Calculated properties

L21 InAu2Zr / SCAN / theoretical bandgap energy 0.0 eV
Ga2SrB2O7 in R32 / GGA-PBEsol / average electron effective mass 0.56 m₀
fluorite-type cobalt disilicide in Fm-3m / AM05 / V/N 12 Å^3/atom [measured: volume 12.87 Å³/atom (diffraction)]
AlNi2Cu3 in P6/mmm / PET-OMat-S (machine-learned potential) / ΔEf 0.0 eV/atom